First-principles data

Calculations on Pd2SeI2 (P41212) with r²SCAN yield a volume per atom of 34.5 Å^3/atom.

Calculations on beta-cristobalite-type germanium dioxide (I4̄2d) with HSE06 yield a total magnetic moment per atom of 0.00 μB/atom.

With r²SCAN, we obtain for CuZn2GaS4 (I-4) a computed E_gap of 1.61 eV.

Calculations on Gd₂O₃ (gadolinium oxide) (R3̄c) (temperature: 300) with r²SCAN yield a 4ph scattering rate Γ_4ph normalised by the total rate for heat-carrying modes at 300 K (BTE with r2SCAN force constants) of 3.8 % and a Λ_50 at 300 K (phonon BTE, r2SCAN) of 99.2 nm.

With HSE06, we obtain for AgGaSi₂As₂P₂ (P4̄) a computed smallest valence-to-conduction band separation at the same k-point of 1.39 eV and a computed band gap in the presence of spin-orbit coupling of 1.26 eV.

Calculations on cubic hafnium molybdate (P2₁3) with HSE06 yield a computed smallest valence-to-conduction band separation at the same k-point of 5.10 eV.

Calculations on YTc₂Si (Cmcm) with r2SCAN+rVV10 yield a volume per atom of 18.2 Å^3/atom.

With r²SCAN, we obtain for ordered In₀.₅Al₀.₅P (Pmn2₁) a shear modulus of elasticity of 42 GPa and a modulus of elasticity in tension of 107 GPa.

Calculations on Be₂SiO₄ (beryllium silicate) (I4̄2d) with HSEsol yield a computed smallest valence-to-conduction band separation at the same k-point of 8.18 eV, a volumetric mass density of 3.28 g/cm^3 and an energy relative to the most stable decomposition products of 74 meV/atom. Experiment gives Be2SiO4 (R-3) a band gap of 8.5 eV (single crystal, 300 K, estimate from VUV reflection and luminescence excitation spectra). Experiment gives Be2SiO4 (phenacite, R-3) a density of 3 g/cm³.

Calculations on ZnGa₃ON₃ (R3m) with r²SCAN yield a volumetric mass density of 5.99 g/cm^3, an energy relative to the most stable decomposition products of 13 meV/atom and a crystal binding energy relative to isolated atoms of 4.26 eV atom⁻¹.

With r²SCAN, we obtain for KSr2Ca2Pt4Zn2P6 (P-3m1) a volume per atom of 21.2 Å^3/atom.

With r²SCAN, we obtain for NbCuGa₂ (P4/mmm) a volume per atom of 14.7 Å^3/atom.

With r2SCAN+rVV10, we obtain for KLaP2Se6 (P21/c) a computed smallest valence-to-conduction band separation at the same k-point of 2.40 eV.

With r²SCAN, we obtain for YZrO₃ (C2) a total magnetic moment per atom of 0.00 μB/atom.

With r2SCAN+rVV10, we obtain for AgMg₂ScS₄ (I4/mmm) a volume per atom of 18.4 Å^3/atom.

With PBE0, we obtain for RbZrF₅ (P1̄) (remark: without LO-TO splitting) a highest optical phonon frequency at Γ of 586 cm-1.

With HSE06, we obtain for Lu₂Cu₄O₅ (P2₁/m) a computed E_gap of 2.05 eV.

With r2SCAN+rVV10, we obtain for Li₃PSe₄ (lithium tetraselenophosphate) (Pmn2₁) a volumetric mass density of 3.36 g/cm^3, an energy relative to the most stable decomposition products of 27 meV/atom and a crystal binding energy relative to isolated atoms of 3.28 eV atom⁻¹.

With r²SCAN, we obtain for the (211) surface plane of CaCu₂Ga (Pnma) a surface energy σ of 1.03 J/m2.

With r2SCAN+rVV10, we obtain for the (100) surface of NiSnSe (P213) (no spin) a surface energy σ of 0.93 J/m2.

Calculations on ZnGa₂O₄ (zinc gallate) (P4₁22) with r²SCAN yield a largest eigenvalue of κ_lat (r2SCAN, phonon BTE, T = 300 K) of 19.44 W m⁻¹ K⁻¹.

Calculations on Ta₂Se (C2/m) with r²SCAN yield a shear modulus of elasticity of 69 GPa and a modulus of elasticity in tension of 179 GPa.

Calculations on Bi3Se4 (R-3m) with optB86b-vdW yield a formation energy of -0.32 eV atom⁻¹. Experiment gives Bi3Se4 (R-3m) a formation enthalpy of -204.5 kJ/mol (powder, 298 K, EMF of concentration cells).

Calculations on the (010) surface plane of LiMn₉Ge₈Te₁₈ (Cmmm) with r²SCAN yield a work function φ of 4.59 eV.

With r²SCAN, we obtain for BaGeSi (I4₁md) (spin-orbit: if heavy) an ω_log (r2SCAN, with any SOC correction) of 13.6 meV, a London magnetic penetration depth of the defect-free crystal (r2SCAN plus any SOC correction) of 90 nm, a ξ_0 (clean limit, r2SCAN + any SOC correction) of 211 nm, a relative spread of the superconducting gap over the Fermi surface (r2SCAN, with any SOC correction) of 34 %, a λ⟨ω²⟩ (r2SCAN, with any SOC correction) of 179 meV² and a depairing current density J_d of the defect-free crystal of 6 MA/cm².

With r²SCAN, we obtain for the (131) surface plane of InBr (indium(I) bromide) (Cmcm) a surface energy σ of 0.13 J/m2.

Calculations on AgGe₂P₃ (Cmc2₁) (gap: HSE06, wavelength: 365, period: 100, width: 30, height: 150) with r2SCAN with the gap of HSE06, with independent particles yield a Re(ñ) of the film at 365 nm of 3.29 and a film extinction coefficient at 365 nm of 2.55.

Calculations on Mg6Zr2Zn (I4/mmm) with r2SCAN+rVV10 yield a volumetric mass density of 3.43 g/cm^3, an energy relative to the most stable decomposition products of 32 meV/atom, a crystal binding energy relative to isolated atoms of 2.76 eV atom⁻¹ and a N(E_F) of 0.56 per eV per atom.

With r2SCAN+U, we obtain for ZnNi₁₇O₁₈(SeO₃)₂ (R3̄m) (temperature: 300) a four-phonon contribution to the total scattering rate of heat-carrying phonons at 300 K (BTE, r2SCAN+U) of 2.6 % and a phonon mean free path at 50% cumulative lattice thermal conductivity at 300 K (BTE, r2SCAN+U) of 60.0 nm.

With r²SCAN, we obtain for Cr₂AlB₂ MAB phase a total magnetic moment per atom of 0.00 μB/atom.

With r2SCAN+rVV10, we obtain for Lu₂PSe (P6₃/mmc) a formation energy of -1.93 eV atom⁻¹.

Calculations on Zr₃B₄Se (P6̄m2) with r²SCAN yield a volumetric mass density of 6.59 g/cm^3, an energy relative to the most stable decomposition products of 62 meV/atom, a crystal binding energy relative to isolated atoms of 6.67 eV atom⁻¹ and a N(E_F) of 0.12 per eV per atom.